Calculated properties

Calculations on RuCo2Si2 [I4/mmm, no. 139] (+2% equibiaxial strain in (001), other strain components zero) with PET-OMat-S (machine-learned potential) (remark: without LO-TO splitting) yield a highest zone-center phonon frequency of 486 cm⁻¹.
With r2SCAN, we obtain for SnKF3 [P2_1/m, no. 11] a mean electron effective mass of 0.81 electron masses.
Calculations on SrBaBr2 [R-3m] with PBEsol yield a formation energy of -1.59 eV per atom.
With r2SCAN, we obtain for Ta [Im-3m] (-1% uniaxial strain along [001]) a resistivity at 300 K of 14.2 μΩ cm. In the lab, unstrained Ta (Im-3m) shows a resistivity of 12.4 μΩ cm (bulk).
With MACE-MPA-0 (machine-learned potential), we obtain for HGaO2 [R3m, no. 160] a volume of 9.1 Å³ per atom. As measured, HGaO2 (Pnma) has a volume of 8.19 Å³/atom (diffraction).
Calculations on CoRuSc2 [P4/mmm, no. 123] with r2SCAN (remark: without LO-TO splitting) yield a highest zone-center phonon frequency of 330 cm⁻¹.
With HSE06, we obtain for Cr3Co [Pmmm] a volume of 10.9 Å³ per atom.
Calculations on orthorhombic PtSi [Pnma] (-2% uniaxial strain along [001]) with mBEEF yield a density of states within about 0.2 eV of the Fermi level of 0.206 states/eV per atom, an energy relative to the unstrained cell of 4.160 meV/atom and a uniaxial stress, positive in tension of -4.495 GPa.
Calculations on AgCa2LiBr6 [R3, no. 146] with r2SCAN yield a lowest optical phonon at the zone centre (negative if imaginary) of 44.80 cm⁻¹, a mean electronic relative permittivity of 3.318, a long-wavelength refractive index (mean over directions) of 1.822 and a birefringence (extraordinary less ordinary index) of -0.002.
With LDA, we obtain for FeNb5 [P4/mmm, no. 123] (biaxial ε∥ = +0.8%, (001) plane) a density of states within about 0.2 eV of the Fermi level of 0.959 states/eV per atom, a spin polarisation near the Fermi level of 1.13 %, a largest spin moment on one atom of 0.583 μB, an energy relative to the unstrained cell of 2.056 meV/atom and a mean in-plane stress, positive in tension of 2.479 GPa.
With PBEsol, we obtain for Cd3Hg2Te5 [R3m] (remark: without LO-TO splitting) a highest zone-center phonon frequency of 154 cm⁻¹.
With PBEsol, we obtain for Sc2HfPd [P4/mmm] a formation energy of -0.41 eV per atom.